{"formula": "Bi1 K2 Mg2 Sb1", "sg": "P4mm", "xc": "r²SCAN", "remark": "without LO-TO splitting", "highest zone-center phonon frequency [cm⁻¹]": 261}
{"formula": "orthorhombic silicon disulfide", "case": "uniaxial strain ∥ [100]: +1.5%", "expt.": "unstrained SiS2 (bulk chain structure of edge-sharing tetrahedra, Ibam): highest zone-centre phonon = 630 cm⁻¹ (Raman)", "xc": "LDA", "remark": "doubtful: it relaxed to a cell whose proportions differ from the given one's by over 8%; without LO-TO splitting", "highest zone-center phonon frequency [cm⁻¹]": 621}
{"formula": "Ca1 Cd2 Se4 Zn1", "sg": "R3m", "case": "external pressure of 4 GPa", "xc": "PET-MAD-S 1.6 (machine-learned potential)", "remark": "without LO-TO splitting", "highest zone-center phonon frequency [cm⁻¹]": 285}
{"formula": "Pt1 Rb2 Se2", "sg": "Immm", "case": "+3.6% isotropic strain within the (100) plane", "xc": "B3LYP", "remark": "without LO-TO splitting", "highest zone-center phonon frequency [cm⁻¹]": 200}
{"formula": "Ag3 Au1", "sg": "I4/mmm", "case": "(001) plane strained biaxially by -3%, remaining dimensions unchanged", "xc": "GGA-PBEsol", "remark": "without LO-TO splitting", "highest zone-center phonon frequency [cm⁻¹]": 198}
{"formula": "Al2 Ga1 In1 N4", "sg": "I-4", "case": "+1.5% isotropic strain within the (001) plane", "xc": "r²SCAN", "remark": "without LO-TO splitting", "highest zone-center phonon frequency [cm⁻¹]": 713}
{"formula": "Co3 Ga1 Sc2", "sg": "R-3m", "case": "external pressure of 10 GPa", "xc": "HSE", "remark": "without LO-TO splitting", "highest zone-center phonon frequency [cm⁻¹]": 405}
{"formula": "Pt5 Rh1", "sg": "Cmmm", "case": "-1.5% isotropic strain within the (010) plane", "xc": "HSE", "remark": "without LO-TO splitting", "highest zone-center phonon frequency [cm⁻¹]": 209}